{"compound": "TiSrSi2", "space_group": "Pmc21", "method": "DFT (PBEsol)", "average DOS within approximately ±0.2 eV of the Fermi level [states/eV per atom]": 0.858}
{"compound": "LiHFePO5", "space_group": "P-1", "system": "no spin", "method": "DFT (PBE)", "lattice parameter a [Å]": 5.087, "b [Å]": 5.267, "lattice parameter c [Å]": 7.084, "calculated density [g/cm3]": 3.491, "mean nearest-neighbour distance [Å]": 1.521, "experiment": "LiHFePO5 (tavorite, P-1): density = 3.29 g/cm³ (natural mineral, minor Mn); LiHFePO5 (P-1): a = 5.351, b = 7.288, c = 5.117 Å (single crystal, 293 K, single-crystal X-ray diffraction, on the paper's own axes)"}
{"compound": "AlScN2", "space_group": "P3m1", "method": "DFT (PBE)", "lattice parameter a [Å]": 3.340, "lattice parameter c [Å]": 5.210, "calculated density [g/cm3]": 3.298, "mean nearest-neighbour distance [Å]": 1.953, "minimum first-shell coordination distance d_min of N [Å]": 1.891, "longest center-to-vertex distance in the N coordination polyhedron [Å]": 2.167}
{"compound": "Ag8LuKSb4", "space_group": "C2/m", "system": "at 6 GPa", "method": "r2SCAN meta-GGA", "average DOS within approximately ±0.4 eV of the Fermi level [states/eV per atom]": 0.166}
{"compound": "NiMn", "space_group": "P4/mmm", "system": "on the lattice of NiPt", "method": "r2SCAN meta-GGA", "average DOS within approximately ±0.2 eV of the Fermi level [states/eV per atom]": 0.442, "average vF [10⁵ m/s]": 5.848, "spin polarization around the Fermi energy [%]": -27.73, "largest atomic spin magnetic moment [μB]": 3.687}
{"compound": "VTaSe5", "space_group": "I4mm", "method": "DFT (PBE)", "net magnetization [Bohr magnetons per atom]": 0.13}
{"compound": "AlTaO4", "space_group": "I-4m2", "method": "PET-MAD-S 1.6 (machine-learned potential)", "V/N [Å³/atom]": 11.4, "experiment": "AlTaO4 (C2/m): volume = 11.73 Å³/atom (diffraction)"}
{"compound": "Hf2S2SeTe", "space_group": "Cm", "method": "r²SCAN+D3(BJ)", "V/N [Å³/atom]": 25.3}
{"compound": "PtVSe2Te2", "space_group": "Pm", "method": "SevenNet-0 (machine-learned potential)", "remark": "doubtful: it includes the strain energy of another functional's geometry", "E_f [eV atom⁻¹]": -0.43}
{"compound": "Rh3Pd", "space_group": "Pm-3m", "method": "PET-OMat-S (machine-learned potential)", "B0 [GPa]": 220}
{"compound": "Mo2S3Se", "space_group": "P3m1", "system": "+1.5% biaxial strain in the (0001) plane", "method": "LAK", "electron band mass [m₀]": 0.62}
{"compound": "NiLiO6I", "space_group": "P312", "method": "DFT (PBE)", "calculated direct band gap [eV]": 1.201}
{"compound": "LaNbO4", "space_group": "P-4m2", "system": "on the lattice of YNbO4", "method": "r²SCAN+D3(BJ)-ATM", "electron band mass [m₀]": 0.78}
{"compound": "arsenic pentafluoride", "space_group": "I4/m", "system": "-0.8% biaxial strain in the (001) plane", "method": "PBE+D3(BJ)", "remark": "doubtful", "lattice parameter a [Å]": 6.482}
{"compound": "Pt2Sr", "space_group": "Fd-3m", "method": "DFT (PBE)", "calculated bandgap [eV]": 0.00, "experiment": "band gap = 0 eV (C15, a metal, no gap)"}
{"compound": "NaCl-type rubidium bromide", "method": "PBE+SOC", "electron band mass [m₀]": 0.39}